Within r²SCAN, beta-Ga2O3 (C2/m) is found to have a shear modulus of 80 GPa and a Young's modulus of 208 GPa. Experiment gives Ga2O3 (C2/m) a shear modulus of 88 GPa (β, 298 K, Voigt average of measured single-crystal stiffnesses) and a Young's modulus of 209.3 GPa (single crystal, resonant ultrasound spectroscopy).

Within r²SCAN, CoAl2 (C2/m) is found to have a shear modulus of 81 GPa and a Young's modulus of 204 GPa.

Within r²SCAN, tetragonal CaO7Si2Sr2 (P-421m) is found to have a shear modulus of 22 GPa and a Young's modulus of 61 GPa.

Within r²SCAN, tetragonal In3Rb (P4/mmm) is found to have a shear modulus of 8 GPa and a Young's modulus of 20.9 GPa.

Within r²SCAN, monoclinic B60Ba9O20 (C2) is found to have a shear modulus of 134 GPa and a Young's modulus of 313 GPa.

orthorhombic CoNiScSi3Sm2 (Cmc21) was studied in r²SCAN, where its shear modulus equals 49.8 GPa and its Young's modulus equals 129 GPa.

cubic CMn2Ti3V (Fd-3m) was studied in GGA-PBEsol, where its shear modulus equals 80 GPa and its Young's modulus equals 212 GPa.

trigonal Co9Lu6MnSi2 (P-3m1) was studied in r²SCAN, where its shear modulus equals 61 GPa and its Young's modulus equals 157 GPa.

Within r²SCAN, tetragonal MnNTi (P4/nmm) is found to have a shear modulus of 103 GPa and a Young's modulus of 251 GPa.

Within r²SCAN, orthorhombic CoFe2P2W (Pmn21) is found to have a shear modulus of 102 GPa and a Young's modulus of 267 GPa.

TiNb2Al (F-43m) was studied in r²SCAN, where its shear modulus equals 42.6 GPa and its Young's modulus equals 117 GPa.

tetragonal Mn7N2Ti5 (I-4m2) was studied in r²SCAN, where its shear modulus equals 103 GPa and its Young's modulus equals 238 GPa.

alpha-Li3N was studied in r²SCAN, where its shear modulus equals 37 GPa and its Young's modulus equals 90 GPa.

orthorhombic As4Fe4Li3Mg (Pmm2) was studied in r²SCAN, where its shear modulus equals 40 GPa and its Young's modulus equals 100 GPa.

Mg3Ni3Rh8Ga2 (Pm-3m) was studied in r²SCAN, where its shear modulus equals 84 GPa and its Young's modulus equals 218 GPa.

Within r2SCAN+D4, monoclinic ordered ZrPtGe0.5Si0.5 (P21/m) is found to have a shear modulus of 100 GPa and a Young's modulus of 256 GPa.

Within r²SCAN, tetragonal B10P10Si (I41md) is found to have a shear modulus of 164 GPa and a Young's modulus of 370 GPa.

Within r²SCAN, tetragonal Ba3Nb4O15Rh (P4/mbm) is found to have a shear modulus of 83 GPa and a Young's modulus of 212 GPa.

rock-salt GeSe (Fm-3m) was studied in GGA-PBEsol, where its shear modulus equals 50 GPa and its Young's modulus equals 120 GPa.

Within r2SCAN+rVV10, trigonal As6I2MgO18Sr3 (P3) is found to have a shear modulus of 33 GPa and a Young's modulus of 84 GPa.

Within r²SCAN, Ruddlesden-Popper Sr3Cr2O7 (I4/mmm) is found to have a shear modulus of 88 GPa and a Young's modulus of 223 GPa.

Within GGA-PBEsol, CoSi2P3 (Imm2) is found to have a shear modulus of 43 GPa and a Young's modulus of 114 GPa.

brownmillerite AlCa2CoO5 was studied in r2SCAN+U, where its shear modulus equals 64 GPa and its Young's modulus equals 167 GPa.

Within r2SCAN+rVV10, ScZr2SiP2S12Cl (P-1) is found to have a shear modulus of 10 GPa and a Young's modulus of 26 GPa.